Q: What does HSE06 hybrid DFT give for BaAl2Ge2 (space group Fmmm) (remark: doubtful: it relaxed to a cell whose proportions differ from the given one's by over 8%)?
A: The V/N is 24 A^3/atom.
In the lab, BaAl2Ge2 (I4/mmm) shows a volume of 23.56 Å³/atom (diffraction).

Q: What does r2SCAN meta-GGA give for Rh₅Pb₃ (space group Cmmm)?
A: The V/N is 17 A^3/atom.

Q: What does r2SCAN meta-GGA give for PtCoO2 (space group R-3m)?
A: The V/N is 10 A^3/atom.

Task: estimate the SevenNet-0 (machine-learned potential) result for Sr₂B₂S₅ (space group P1).
Answer: V/N 26 A^3/atom

Q: What does DFT-LDA give for In2Al3As5 (space group I-4m2)?
A: The V/N is 24 A^3/atom.

Q: What does BLYP+D3(BJ) give for Na₂CsNbO₄ (space group I-42m) (-2% (001) biaxial strain)?
A: The V/N is 17 A^3/atom.

Q: What does r2SCAN+D3(BJ) give for ZrSnSSe₃ (space group P3m1)?
A: The V/N is 25 A^3/atom.

Q: What does Hartree-Fock give for Mg₂Cd₄S₅Se (space group Pmm2)?
A: The V/N is 21 A^3/atom.

Task: estimate the r2SCAN meta-GGA result for Zn2HgO3 (space group C2/m).
Answer: V/N 12 A^3/atom

Task: estimate the r2SCAN meta-GGA result for La₃SbBi₂ (space group Immm).
Answer: V/N 36 A^3/atom

Task: estimate the rev-vdW-DF2 result for Ti₂RhAl₅ (space group Cmmm).
Answer: V/N 15 A^3/atom

Q: What does rVV10 give for CsNa₂Bi (space group Pmmn) (-1.5% [010] uniaxial strain)?
A: The V/N is 41 A^3/atom.

Q: What does PET-MAD-S 1.6 (machine-learned potential) give for BeZnTeSe (space group Pmc21)?
A: The V/N is 23 A^3/atom.

Task: estimate the BLYP result for Li₂CaOS (space group P4/mmm).
Answer: V/N 15 A^3/atom

Task: estimate the MS1 result for Ga₂Se₂Te (space group I4₁md).
Answer: V/N 30 A^3/atom
In experiments on it, the volume is 28.26 Å³/atom (diffraction).

Q: What does DFT (PBEsol) give for PdNiAgIn2 (space group P3m1) (at 8 GPa)?
A: The V/N is 17 A^3/atom.

Q: What does HISS give for Ca₂ZnAl₆ (space group C2/m)?
A: The V/N is 20 A^3/atom.

Task: estimate the rVV10 result for Bi₄S₄I₃Cl (space group Cm).
Answer: V/N 32 A^3/atom

Q: What does r2SCAN+rVV10 give for BeZn₄S₄Te (space group R3m)?
A: The V/N is 20 A^3/atom.

Q: What does r2SCAN+rVV10 give for PbCdSn₂Sb₄ (space group I-4) (-0.8% (001) biaxial strain)?
A: The V/N is 37 A^3/atom.

Q: What does r2SCAN meta-GGA give for Cd₂PbSSeTe (space group I4mm)?
A: The V/N is 26 A^3/atom.

Task: estimate the r2SCAN meta-GGA result for Ga₃AlP₂Sb₂ (space group R3m) (+2.4% [11-20] uniaxial strain).
Answer: V/N 25 A^3/atom

Task: estimate the AM05 result for Rb₂NaP (space group P6₃/mmc).
Answer: V/N 34 A^3/atom

Q: What does r2SCAN+D3(BJ) give for KNbSe₃ (space group R-3)?
A: The V/N is 28 A^3/atom.

Q: What does vdW-DF2 give for GeSb₂SeTe₃ (space group R3m)?
A: The V/N is 35 A^3/atom.

Task: estimate the WC result for lead hafnate (space group R3m) (-2.25% (0001) biaxial strain).
Answer: V/N 14 A^3/atom
When unstrained PbHfO3 (Pbam) is measured, the volume is 14.10 Å³/atom (100 K, diffraction).

Q: What does r2SCAN meta-GGA give for CdHOBr (space group P6₃mc)?
A: The V/N is 16 A^3/atom.

Task: estimate the GAM result for AuAgIn₃Sn (space group Pmm2) (under 3 GPa).
Answer: V/N 26 A^3/atom

Q: What does r2SCAN+D3(BJ) give for Ta₃S₂ (space group I4/mmm)?
A: The V/N is 17 A^3/atom.
Measurements on Ta3S2 (Aem2) find a volume of 18.05 Å³/atom (diffraction).

Task: estimate the DFT (PBEsol) result for FeCr₂SnO₆ (space group R3).
Answer: V/N 10 A^3/atom

Task: estimate the DFT (PBEsol) result for W2Nb3C5 (space group P-6m2).
Answer: V/N 11 A^3/atom

Q: What does DFT (PBEsol) give for NdSF (space group Cmme)?
A: The V/N is 17 A^3/atom.
Measurements on NdSF (P4/nmm) find a volume of 17.76 Å³/atom (diffraction).